Calculated properties

Crystal; Symmetry; Theory; Mean atomic volume [Å^3/atom]; lab value
tetragonal NiPd₂Au; P4/mmm; DFT-r2SCAN; 14.7; -
tetragonal SrCu₅In; I4̄m2; DFT-r2SCAN; 16.4; -
orthorhombic LuCmSe₃; Cmcm; r²SCAN+rVV10; 25.3; -
orthorhombic Ta₃Pd₂Pt₂; Cmmm; DFT-r2SCAN; 16.0; -
ScMg5; P4/mmm; DFT-r2SCAN; 22.8; -
tetragonal Ba₂CaCu₃O₆; P4/mmm; DFT-r2SCAN; 14.8; -
HfNb3Ru4; Pmmm; DFT-r2SCAN; 16.1; -
monoclinic Tl₂U₂SnTe₆; C2/m; r²SCAN+rVV10; 37.2; -
monoclinic KCoC₄O₄; C2/c; DFT-r2SCAN; 17.5; volume = 17.84 Å³/atom (diffraction)
monoclinic Na₂CrMoO₄; P2/m; r²SCAN+U; 11.0; -
monoclinic La₃Pd₄Ga₇; C2/m; DFT-r2SCAN; 19.7; -
C12H14N2O2S2; P-1; r²SCAN+rVV10; 9.7; volume = 10.42 Å³/atom (120 K, diffraction)